Computed values

monoclinic BiGa2SbSe4Te2 [Cm] was studied in rVV10, where its mean atomic volume equals 28.4 A^3/atom. monoclinic HgMgZnS3 (mercury magnesium zinc sulfide) [Cm] was studied in DFT-r2SCAN, where its mean atomic volume equals 22.7 A^3/atom. rhombohedral HgS3TeZn3 [R3m] ([1-100] axis strained uniaxially by -0.8%) was studied in r2SCANh+SOC, where its strain energy per atom equals 0.517 meV atom⁻¹ and its σ_uniaxial (tensile > 0) equals -0.727 GPa. orthorhombic Cs3Au2Cl (cesium gold chloride) [Immm] was studied in DFT-PBEsol, where its ΔE_f equals -0.74 eV/atom. Within PET-OMat-S (machine-learned potential), monoclinic LaAl2In3Te6 (lanthanum aluminum indium telluride) [Cm] is found to have a Hill shear modulus of 12.14 GPa, a polycrystalline Young's modulus (Hill) of 31.85 GPa, a highest zone-center phonon frequency of the computed cell of 237.8 1/cm, an alloy formation enthalpy from the R3m parent compounds LaInTe2 and AlInTe2 of 45.20 meV atom⁻¹, a Voigt-Reuss-Hill Poisson ratio ν_VRH of 0.312 and an isotropic aggregate V_P of 2.817 km s⁻¹. Within r2SCAN+rVV10, NiZnAl4 [I41/amd] is found to have a mean density of states in a window of roughly ±0.4 eV centred on E_F of 0.295 states/eV per atom. alpha-GeTe [R3m] was studied in DFT-HSE06, where its calculated E_g equals 0.77 eV. Experimentally, it has a band gap of 0.6 eV (distorted rock salt). cubic MgLu3C (magnesium lutetium carbide) [Pm-3m] (with the lattice vectors of MgY3C) was studied in LAK, where its mean density of states in a window of roughly ±0.2 eV centred on E_F equals 0.724 states/eV per atom. tetragonal MgCdZn2S4 (magnesium cadmium zinc sulfide) [I-42m] (with the lattice vectors of MgCdZn2Se4) was studied in DD-RSH-CAM, where its calculated direct band gap equals 3.246 eV. monoclinic Sr3CaAu4P4 (strontium calcium gold phosphide) [C2/m] was studied in DFT-r2SCAN, where its density equals 7.451 g/cm^3, its mean nearest-neighbor separation equals 2.733 angstrom, its lattice constant a equals 18.31 angstrom, its cell length b equals 4.326 angstrom, its c lattice constant equals 7.492 angstrom and its β (conventional cell) equals 114.1 deg. hexagonal BaCdGe (barium cadmium germanide) [P6_3/mmc] was studied in DFT-PBEsol, where its mean density of states in a window of roughly ±0.2 eV centred on E_F equals 0.201 states/eV per atom. cubic NaLi3ZrSe4 (sodium lithium zirconium selenide) [P-43m] was studied in DFT-PBEsol, where its softest optical mode frequency at q = 0 (negative if unstable) equals 59.76 1/cm, its average ε_∞ equals 3.895, its polarization-averaged long-wavelength refractive index equals 1.974 and its birefringence (n_e − n_o) equals 0.000. BaCu4As2 [Cmmm] (at 5 GPa) was studied in DFT-PBEsol, where its softest optical mode frequency at q = 0 (negative if unstable) equals 39.53 1/cm. Within DFT-PBEsol, tetragonal Al2NP [P-4m2] is found to have a bulk modulus K of 124 GPa. Within DFT-HSE06, tetragonal Mg2CuSn intermetallic [P4/mmm] (remark: doubtful: it relaxed to a cell whose proportions differ from the given one's by over 8%) is found to have a mean atomic volume of 19.6 A^3/atom. rhombohedral Cs3K2AgSb2 (cesium potassium silver antimonide) [R-3m] was studied in r2SCAN+D4 (remark: without LO-TO splitting), where its top zone-centre optical mode equals 180 1/cm. Within SevenNet-0+D3(BJ) (machine-learned potential), monoclinic magnesium metasilicate [P2_1/m] is found to have a softest optical mode frequency at q = 0 (negative if unstable) of 103.1 1/cm. Within DFT-PBEsol, BaPd2P2 [P4/mmm] (on the lattice of CaPd2P2) is found to have a mean density of states in a window of roughly ±0.2 eV centred on E_F of 0.302 states/eV per atom, a free-carrier plasma energy averaged over all directions of 3.893 eV, an ω_p (basal plane) of 3.795 eV, a ħω_p,c of 4.080 eV, an orientation-averaged ρλ product of 20.73 10⁻¹⁶ Ω m² and an in-plane ρ_0 × λ (⊥ c) of 21.96 10⁻¹⁶ Ω m². Within TM, hexagonal CN4Zr5 [P-6m2] (remark: doubtful: it includes the strain energy of another functional's geometry) is found to have a ΔE_f of -1.24 eV/atom. Sr2LaNbO6 [R-3] was studied in MACE-MPA-0+D3(BJ) (machine-learned potential), where its C44 equals 35.47 GPa, its Voigt-Reuss-Hill Poisson ratio ν_VRH equals 0.328, its isotropic aggregate V_P equals 5.797 km s⁻¹, its aggregate shear-wave velocity V_S equals 2.930 km s⁻¹ and its elastic Debye temperature θ_D equals 393.5 K. cubic FeCo2Pb intermetallic [Fm-3m] (with the lattice vectors of FeCo2Ge) was studied in DFT-HSE06, where its calculated E_g equals 0.00 eV. Within r2SCAN+rVV10, trigonal Sr3Ti2SnO9 (strontium titanium tin oxide) [P-3m1] ([11-20] axis strained uniaxially by -1.2%) is found to have a mean atomic volume of 12.2 A^3/atom. Within DFT-r2SCAN, LuScAl4S8 [C2/m] is found to have a mean density of states in a window of roughly ±0.4 eV centred on E_F of 0.322 states/eV per atom, a Hill shear modulus of 31.58 GPa, a polycrystalline Young's modulus (Hill) of 84.02 GPa, a Voigt-Reuss-Hill Poisson ratio ν_VRH of 0.330, an isotropic aggregate V_P of 5.936 km s⁻¹ and an aggregate shear-wave velocity V_S of 2.990 km s⁻¹. Within PET-OMat-S (machine-learned potential), trigonal As3GaIn3Sb [P3m1] is found to have a ΔE_f of -0.18 eV/atom.